Calculated properties

NaLi2F3 (Immm), at 1.5 GPa
functional: PBE
volume: 9.9 Å³ per atom

27R-silicon carbide
functional: PBE
volume: 10.5 Å³ per atom
experiment: volume = 10.34 Å³/atom (27-layer polytype, diffraction)

BaPbTi₂O₆ (P4/mmm, tetragonal)
functional: LDA+U
volume: 12.2 Å³ per atom

Ti₃N₂O₃ (Cm, monoclinic), biaxial ε_∥ = -0.5%, (010) plane
functional: r2SCAN
volume: 11.4 Å³ per atom

LaYGa₂O₆ (P4/mmm, tetragonal), at p = 4 GPa
functional: PET-OMat-S (machine-learned potential)
volume: 11.4 Å³ per atom

CoPt₃Cu₂ (P3m1, trigonal), biaxial ε_∥ = -4.5%, (11-20) plane
functional: PBEsol
volume: 12.8 Å³ per atom

ordered Cd₀.₆Zn₀.₄S₀.₆Se₀.₄ (R3m, rhombohedral), -3% [1-100] uniaxial strain
functional: Stillinger-Weber (force field)
volume: 23.6 Å³ per atom

Hf₂VRh (P4/mmm, tetragonal)
functional: PBEsol
volume: 16.8 Å³ per atom

HfCr₃N₄ (Pm-3m, cubic)
functional: PBEsol
remark: not the ground state
volume: 9.5 Å³ per atom

MgCd₃Zn₂S₆ (P3m1, trigonal)
functional: PET-OMat-S (machine-learned potential)
volume: 23.6 Å³ per atom

Heusler ZnCo₂Ge
functional: PBE
volume: 11.9 Å³ per atom

Pb₂ZrGeO₆ (Amm2, orthorhombic), biaxial ε_∥ = -3.6%, (100) plane
functional: PBEsol
volume: 12.9 Å³ per atom

LiAgIn2S4 (I-4)
functional: PBEsol
volume: 23.1 Å³ per atom

ordered InTe₀.₅S₀.₅ (Ama2, orthorhombic), at p = 4 GPa
functional: LDA
volume: 24.0 Å³ per atom

half-Heusler ErAuSn
functional: PBEsol
volume: 24.6 Å³ per atom
experiment: volume = 24.02 Å³/atom (diffraction)

rock salt scandium arsenide (Fm-3m, cubic)
functional: LDA
volume: 19.3 Å³ per atom
experiment: volume = 20.39 Å³/atom (diffraction)

ordered CdS₀.₂₅Se₀.₇₅ (Pmm2, orthorhombic)
functional: optB88-vdW
volume: 24.0 Å³ per atom

ordered Mg₀.₅Cd₀.₅WO₃ (Pmn2₁, orthorhombic), biaxial ε_∥ = -2.4%, (010) plane
functional: PBEsol
volume: 10.6 Å³ per atom

ordered Ga₀.₅Al₀.₅N (P3m1, trigonal), biaxial ε_∥ = -1%, (0001) plane
functional: PET-MAD-S 1.6 (machine-learned potential)
volume: 10.7 Å³ per atom

cobalt digermanide (Cmce, orthorhombic), biaxial ε_∥ = +0.5%, (001) plane
functional: PET-MAD-S 1.6 (machine-learned potential)
volume: 14.1 Å³ per atom

Cd₂SnSe₂Te (P3m1, trigonal), at p = 1.5 GPa
functional: PBE
volume: 25.7 Å³ per atom

ordered In₀.₇₅Ga₀.₂₅Sb (R3m, rhombohedral), +0.75% [0001] uniaxial strain
functional: PBE
volume: 35.1 Å³ per atom

TaNb₂CN₂ (Immm, orthorhombic), biaxial ε_∥ = +1.5%, (001) plane
functional: MACE-MPA-0 (machine-learned potential)
volume: 11.2 Å³ per atom

La2Ag2Mn3O10 (I4/mmm)
functional: PBE+U
volume: 12.2 Å³ per atom